| compound | space group | case | experiment | functional | remark | result |
|---|---|---|---|---|---|---|
| rhombohedral CsGeBr₃ | - | +0.75% shear deformation between [0001] and [112̄0] | - | PBEsol | - | orientationally averaged effective hole mass (harmonic average) 0.052 m₀; energy difference ΔE with respect to the unstrained lattice 0.075 meV atom⁻¹; shear component of the stress tensor 0.086 GPa |
| pyrochlore La₂Ti₂O₇ | Fd3̄m | +1% equibiaxial strain in (001) | - | r²SCAN | - | orientationally averaged effective hole mass (harmonic average) 0.673 m₀; energy difference ΔE with respect to the unstrained lattice 2.361 meV atom⁻¹; average in-plane stress (tensile positive) 3.131 GPa |
| monoclinic CaGa₄O₇ | C2/c | -1% equibiaxial strain in (001) | - | PBE+D3 | doubtful | orientationally averaged effective hole mass (harmonic average) 1.782 m₀ |
| monoclinic Pb₃ZrTi₂O₉ | Pm | +1.2% equibiaxial strain in (001) | - | PBEsol | - | orientationally averaged effective hole mass (harmonic average) 0.537 m₀; energy difference ΔE with respect to the unstrained lattice 2.095 meV atom⁻¹; average in-plane stress (tensile positive) 2.345 GPa |
| monoclinic Ge₅SiP₆ | Cm | -1.2% axial strain in the [100] direction | - | LDA | doubtful: the gap is so narrow that the bands may be inverted | orientationally averaged effective hole mass (harmonic average) 0.224 m₀ |
| monoclinic ordered MgS₀.₇₅Te₀.₂₅ | Pm | +0.75% axial strain in the [010] direction | - | PW91 | - | orientationally averaged effective hole mass (harmonic average) 0.695 m₀ |
| wurtzite ZnS | P6₃mc | -3% axial strain in the [11̄00] direction | unstrained ZnS (P63mc): hole mass 1.4 m_e (along c, top) | LDA | - | orientationally averaged effective hole mass (harmonic average) 0.460 m₀; energy difference ΔE with respect to the unstrained lattice 4.599 meV atom⁻¹; σ_uniaxial (tensile > 0) -2.561 GPa |
| Cs2HfF6 | P-3m1 | - | - | LDA | doubtful | orientationally averaged effective hole mass (harmonic average) 2.268 m₀ |